Calculated properties

According to r²SCAN, Mo3Al2C (space group P4132) has a lattice constant a of 6.853 Å. Experiment gives it a = 6.864 Å (single crystal, 300 K).
At the DD-RSH-CAM level, Sn on Cu's site in Cu2O (space group Pn-3m) (remark: this charge state isn't settled) shows a distance from the Sn atom to its nearest neighbour, O (charge +1) of 2.17 Å, a displacement of the Sn atom from the lattice site (charge +1) of 0.03 Å, a distance from the Sn atom to its nearest neighbour, O (charge 0) of 2.28 Å and a displacement of the Sn atom from the lattice site (charge 0) of 0.01 Å.
At the r²SCAN+rVV10//rev-vdW-DF2 level, CH2CNHCH2 adsorbed on Rh(111) (remark: the same calculation in rev-vdW-DF2 missed its lab check; the slab's lower magnetic state isn't used) shows a formation energy (against CH4(g), NH3(g) and H2(g)) of 2.75 eV.
According to HSE06-D3(BJ)//r²SCAN+rVV10, the reaction O-Hf(C5H5)(NMe2)2* + iPrOH → O-Hf(C5H5)(NMe2)(OiPr)* + HNMe2 (co-reactant's ligand exchange; following O-H* + HfCp(NMe2)3 → O-Hf(C5H5)(NMe2)2* + HNMe2; the grafted Hf is bonded to one O of the surface) on hydroxylated (101) surface of α-cristobalite SiO2, 4.9 OH nm⁻², all single silanols (in-plane supercell area 1.63 nm²) (remark: r2SCAN+rVV10 missed its lab check on barriers; a higher saddle may lie on the way; a lower path may exist) has an activation barrier (from the adsorbed state) of 0.98 eV and a transition-state energy (relative to the separated reactants) of 0.03 eV.
At the RPBE//rev-vdW-DF2 level, Cu(CF3C(O)CC(CF3)O)(cod) adsorbed on Cu(111) (cod: 1,5-cyclooctadiene) (remark: the same calculation in rev-vdW-DF2 missed its lab check; some starts fell apart, so it may be short-lived) shows a formation energy (against Cu(s), CH4(g), H2O(g), HF(g) and H2(g)) of 22.79 eV.
According to r²SCAN, wurtzite AlN with Zn on 4.17% of the cation sites and V on 2.08% of the cation sites (stress-free, one quasi-random Al45Zn2VN48 cell, uniform polarization reversal through the layered hexagonal structure) (remark: not checked against measurements) has a switching barrier of 222.8 meV per formula unit, an energy of the reversed state relative to the start, with the dopants left in place of 1.3 meV per formula unit and a spontaneous polarization (half the charge switched along c) of 134.1 μC/cm².
According to HSE06 on r²SCAN+rVV10 geometries, wurtzite AlN with Mg on 16.7% of the cation sites and Ti on 16.7% of the cation sites (stress-free, one quasi-random Al32Mg8Ti8N48 cell, lowest unconstrained path found for polarization reversal in 48 formula units) has a calculated band gap (at the transition state) of 2.90 eV.
At the TASK level, V2B3 (space group No. 63) (remark: not checked against measurements) shows a product ρλ of resistivity and mean free path (constant mean free path, along a) of 10.3 ×10⁻¹⁶ Ω m², a product ρλ of resistivity and mean free path (constant mean free path, along b) of 13.0 ×10⁻¹⁶ Ω m², a product ρλ of resistivity and mean free path (constant mean free path, along c) of 8.24 ×10⁻¹⁶ Ω m² and a product ρλ of resistivity and mean free path (constant mean free path, averaged over directions) of 10.1 ×10⁻¹⁶ Ω m².
At the r²SCAN on r²SCAN+rVV10 geometries level, a C atom (in C6H14NSi; bonded to H, N and 2 C; one of 2 alike) of reacted SiH3(NiPr2) (split into C6H14NSi (on Ru) and 3 × H (on Ru)) on uncovered (0001) face of ruthenium (adsorption density 0.99 nm⁻²) (remark: other products may be lower) shows a Bader charge of C (ground state) of 0.40 e.
According to ωB97M-V//ωB97X-D3(BJ), the gas-phase dissociation SiHMe3 → SiMe3 + H (remark: not checked against measurements) has a bond dissociation energy at 0 K of 4.05 eV.
According to transition-state theory on r²SCAN+rVV10, the reaction Si-O + HF → Si-F + H-O of one molecule with one Si-O bond in amorphous Si40O70 cell representing SiOₓ at x = 1.75 (single typical site: bond length 1.62 Å, Si under attack with 4 O neighbors, departing O with 2 Si neighbors and a bond angle of 125°) (remark: not checked against measurements; the glass is a bond-switching model; the attacked bond doesn't fully break; no tunnelling or back reaction) has a log10 of the prefactor in s⁻¹ (including the zero-point term, 900 °C) of 11.9.
According to CCSD(T)//ωB97X-D3(BJ), dissociative electron capture by gaseous SiF(OH)2 to give Si(OH)2 + F⁻ (remark: not checked against measurements) has a thermochemical threshold energy at 0 K of 1.20 eV.